formula & symmetry & system & measured & method & remark & result \\
\hline
RuIr & Pmma & - & - & BEEF-vdW & - & density of electronic states g(E) within roughly 0.2 eV on either side of the Fermi level 1.002 states/eV per atom; average electron speed at the Fermi level 4.660 10⁵ m/s \\
InSc$_{2}$Al$_{4}$N$_{7}$ & R3m & - & - & GW (G0W0 from HSE06) & - & computed E$_{gap}$ 3.02 eV \\
LuWN$_{3}$ & R3c & - & - & DFT (PBEsol) & doubtful & directionally averaged hole effective mass (harmonic mean) 0.776 mₑ \\
RhRu$_{7}$ & Fm$\bar{3}$m & - & - & DFT-LDA & - & formation enthalpy 0.10 eV per atom \\
TiMnRhGe & F$\bar{4}$3m & - & - & DFT-LDA & without LO-TO splitting & highest optical phonon frequency at Γ 268 1/cm \\
C3H3FN2O3 & P21/m & - & - & rVV10 & doubtful & directionally averaged hole effective mass (harmonic mean) 5.447 mₑ \\
LaMn$_{2}$SiGeC & P4mm & - & - & PET-OMat-S (machine-learned potential) & - & Voigt–Reuss–Hill shear modulus 95.61 GPa; Hill Young's modulus E$_{H}$ 234.7 GPa; elastic stiffness constant C$_{11}$ 274.6 GPa; elastic stiffness constant C$_{12}$ 114.0 GPa; elastic stiffness constant C$_{13}$ 79.26 GPa; elastic stiffness constant C$_{33}$ 214.1 GPa \\
SnGe5N8 & F-43m & - & - & PET-OMAD-S (machine-learned potential) & - & Voigt–Reuss–Hill shear modulus 143.5 GPa; Hill Young's modulus E$_{H}$ 353.9 GPa; elastic stiffness constant C$_{11}$ 336.4 GPa; elastic stiffness constant C$_{12}$ 163.5 GPa; elastic stiffness constant C$_{44}$ 201.4 GPa; VRH Poisson's ratio 0.233 \\
V2GaC & P63/mmc & -1.2% biaxial strain in the (10-10) plane & - & MACE-MPA-0 (machine-learned potential) & - & ΔE vs. the undeformed cell 3.369 meV atom⁻¹; average in-plane normal stress (+ tensile, − compressive) -3.805 GPa \\
ZnSnP$_{14}$ & Pnma & - & - & hybrid DFT (HSE06) & - & V/N 21.3 Å^3/atom \\
V3NbAl2N2 & P3m1 & +3% biaxial strain in the (11-20) plane & - & DFT-LDA & - & density of electronic states g(E) within roughly 0.2 eV on either side of the Fermi level 0.648 states/eV per atom \\
Fe5Co5PtNi & Imm2 & +1% biaxial strain in the (001) plane, other dimensions held & - & DFT (PBEsol) & - & total magnetic moment per atom 1.95 Bohr magnetons per atom \\
Nb$_{3}$CoFe$_{2}$ & P4/mmm & - & - & DFT (r2SCAN) & - & computed E$_{gap}$ 0.00 eV \\
SrTiV2O8 & P-3m1 & started as P-3 & - & PET-MAD-S 1.6+D3(BJ) (machine-learned potential) & - & V/N 14.4 Å^3/atom \\
BaCaNH & P6$_{3}$mc & - & - & hybrid DFT (HSE06) & - & computed min. direct gap 2.807 eV; directionally averaged hole effective mass (harmonic mean) 1.802 mₑ \\
ZrIr$_{3}$Ga$_{2}$ & P4/mmm & at 5 gigapascals & - & DFT (r2SCAN) & - & lattice constant a 2.971 Å; cell length c 10.02 Å; theoretical density 15.16 g/cm3; mean NN distance 2.634 Å; average nearest-neighbor distance at the 12-coordinate Zr site 2.898 Å \\
triclinic C12H8Br2AuN4 & P-1 & - & - & vdW-DF-cx & doubtful: it includes the strain energy of another functional's geometry & formation enthalpy 0.10 eV per atom \\
K$_{3}$RhClF$_{5}$ & Cm & - & - & DFT (r2SCAN) & - & computed E$_{gap}$ 2.48 eV \\
Ti$_{4}$MoSi$_{3}$ & Cmmm & at 4 gigapascals & - & DFT (r2SCAN) & - & maximum first-shell bond length around silicon 3.005 Å; dilatation ΔV/V -2.332 % \\
Nb$_{12}$WO$_{33}$ & C2 & biaxial ε$_{∥}$ = +0.5%, (100) plane & Nb12WO33 (C2): a = 22.3, b = 3.828, c = 17.749 Å (single crystal, single-crystal X-ray diffraction, on the paper's own axes) & hybrid DFT (HSE06) & - & lattice constant a 22.29 Å; b 3.828 Å; cell length c 17.87 Å; theoretical density 4.777 g/cm3; mean NN distance 1.845 Å; distance from niobium to the closest atom in its first coordination shell 1.773 Å \\
Cd2Pd6B & Fm-3m & - & - & DFT (PBEsol) & - & density of electronic states g(E) within roughly 0.2 eV on either side of the Fermi level 0.334 states/eV per atom; Voigt–Reuss–Hill shear modulus 52.76 GPa; Hill Young's modulus E$_{H}$ 143.5 GPa; elastic stiffness constant C$_{11}$ 219.7 GPa; elastic stiffness constant C$_{12}$ 146.5 GPa; elastic stiffness constant C$_{44}$ 67.44 GPa \\
C$_{6}$H$_{3}$I$_{3}$ & C2/c & - & - & HSE06+D3 & - & computed E$_{gap}$ 3.41 eV \\
MgZnCo$_{4}$S$_{8}$ & F$\bar{4}$3m & biaxial ε$_{∥}$ = -1%, (111) plane & - & TASK & - & computed E$_{gap}$ 1.10 eV \\
LaAg$_{3}$Sb$_{2}$ & P$\bar{3}$m1 & - & - & B3LYP & doubtful & computed E$_{gap}$ 0.52 eV \\